{"compound": "MoReS3Te", "space_group": "P3m1", "method": "PBE+D3(BJ)", "electronic density of states near the Fermi level (within about 0.2 eV) [states/eV per atom]": 0.496}
{"compound": "HfSnO4", "space_group": "I41/a", "system": "at 12 GPa", "method": "MS2", "CBM effective mass [m0]": 0.39}
{"compound": "ReMoO6 (rhenium molybdenum oxide)", "space_group": "P4212", "method": "DFT (r2SCAN)", "remark": "doubtful", "electronic density of states near the Fermi level (within about 0.4 eV) [states/eV per atom]": 0.181}
{"compound": "Ba2CoTaO6 (barium cobalt tantalum oxide)", "space_group": "P4/mmm", "system": "external pressure of 12 GPa", "method": "DFT-PBEsol", "a-axis length [angstrom]": 3.933, "c-axis lattice parameter [angstrom]": 7.703, "volumetric mass density [g/cm^3]": 8.506, "mean NN distance [angstrom]": 2.078, "Co-site bond length averaged over the 6 nearest neighbours [angstrom]": 1.948}
{"compound": "ordered Sc0.5In0.25Al0.25N", "space_group": "Pmmm", "method": "DFT-PBE", "remark": "doubtful", "average ε_∞": 9.930, "polarization-averaged long-wavelength refractive index": 3.151}
{"compound": "ordered Cd0.5Hg0.25Zn0.25S", "space_group": "P3m1", "system": "+1.6% (0001) biaxial strain", "method": "PBE+D3(BJ)", "cell volume per atom [Å^3/atom]": 24.6}
{"compound": "NaFe2Ge3O9", "space_group": "P-1", "method": "PBE+U", "formation energy from the elements [eV atom⁻¹]": -1.96}
{"compound": "PbCdSeTe", "space_group": "R3m", "system": "uniaxially strained by +3% along [11-20]", "method": "SevenNet-0 (machine-learned potential)", "E_strain [meV atom⁻¹]": 2.452, "σ_uniaxial (tensile > 0) [GPa]": 0.869}
{"compound": "ordered NiGe0.5Si0.5", "space_group": "P21/m", "system": "+2% (001) biaxial strain", "method": "DFT-PBEsol", "a-axis length [angstrom]": 5.333, "lattice constant b [angstrom]": 3.438, "c-axis lattice parameter [angstrom]": 5.544, "volumetric mass density [g/cm^3]": 7.125, "mean NN distance [angstrom]": 2.306, "minimum first-shell distance around Ge [angstrom]": 2.340}
{"compound": "tetragonal zirconium oxysulfide", "space_group": "P4/nmm", "system": "-2.4% (110) biaxial strain", "method": "GLLB-SC", "calculated lowest direct bandgap [eV]": 1.725}
{"compound": "ordered Ge0.5Si0.5O2", "space_group": "C2221", "system": "uniaxially strained by +2% along [001]", "method": "DFT-PBEsol", "longest Ge–neighbour distance in the first coordination sphere [angstrom]": 1.761, "⟨ε_⊥⟩ [%]": -0.139}
{"compound": "zirconium disulfide", "space_group": "P63/mmc", "method": "PBE+D3(BJ)", "volumetric mass density [g/cm^3]": 3.981, "mean NN distance [angstrom]": 2.576, "a-axis length [angstrom]": 3.541, "c-axis lattice parameter [angstrom]": 11.94, "shortest interatomic distance involving Zr [angstrom]": 2.576, "measured": "ZrS2 (hexagonal, P-3m1): density 3.82 g/cm³ (298 K)"}
{"compound": "GaInO3", "space_group": "P63/mmc", "method": "HSEsol", "calculated band-gap energy [eV]": 2.84, "measured": "GaInO3 (β-Ga2O3 type, C2/m): band gap 3.3 eV (approximate)"}
{"compound": "VWTe4", "system": "sheet, on the lattice of TaWTe4", "method": "r2SCAN+rVV10", "electronic density of states near the Fermi level (within about 0.2 eV) [states/eV per atom]": 0.295, "DOS spin polarization near E_F [%]": -49.47, "largest single-site spin moment (m_max) [Bohr magnetons]": 1.172}
{"compound": "ZrTi3Si8", "space_group": "C222", "method": "DFT-PBEsol", "electronic density of states near the Fermi level (within about 0.4 eV) [states/eV per atom]": 0.352}
{"compound": "alpha-beryllium sulfate", "method": "LAK", "CBM effective mass [m0]": 0.57}
{"compound": "TiN", "space_group": "P-6m2", "method": "DFT-PBE", "electronic density of states near the Fermi level (within about 0.2 eV) [states/eV per atom]": 0.642, "mean Fermi speed [10⁵ m/s]": 2.765, "DOS spin polarization near E_F [%]": 38.14, "largest single-site spin moment (m_max) [Bohr magnetons]": 0.329}
{"compound": "ordered In0.5Ga0.5As0.5P0.5", "space_group": "Cm", "system": "-3% (010) biaxial strain", "method": "DFT-PBEsol", "a-axis length [angstrom]": 13.15, "lattice constant b [angstrom]": 4.168, "c-axis lattice parameter [angstrom]": 6.848, "volumetric mass density [g/cm^3]": 5.217, "mean NN distance [angstrom]": 2.400, "minimum first-shell distance around Ga [angstrom]": 2.316}
{"compound": "Ti-Au-Pd-Sn compound TiAuPdSn", "space_group": "F-43m", "system": "external pressure of 15 GPa", "method": "SCAN", "electronic density of states near the Fermi level (within about 0.2 eV) [states/eV per atom]": 0.442}
{"compound": "antiperovskite Fe3ZnN", "method": "DFT-PBE", "remark": "doubtful", "magnetic moment [μB per atom]": 0.92, "measured": "saturation moment per atom 0.9576 μB (5 K, magnetometry)"}
{"compound": "PbCdSSe", "space_group": "P3m1", "method": "DFT-PBE", "cell volume per atom [Å^3/atom]": 25.5}
{"compound": "HfZrTiN3 (hafnium zirconium titanium nitride)", "space_group": "P3m1", "system": "+3% biaxial (0001) strain at constant perpendicular cell length", "method": "vdW-DF2", "remark": "doubtful: the k-mesh, or the interpolation on it, may be too coarse", "electronic density of states near the Fermi level (within about 0.2 eV) [states/eV per atom]": 0.382}
{"compound": "antiperovskite Ca3SnO", "system": "[001]–[110] shear strain: +3.6%", "method": "DFT-PBEsol", "E_strain [meV atom⁻¹]": 4.773, "shear stress component [GPa]": 1.956}
{"compound": "ordered Ga0.5Al0.5As0.5Sb0.5", "space_group": "P3m1", "system": "uniaxially strained by -0.8% along [0001]", "method": "DFT-PBE", "⟨ε_⊥⟩ [%]": 0.141}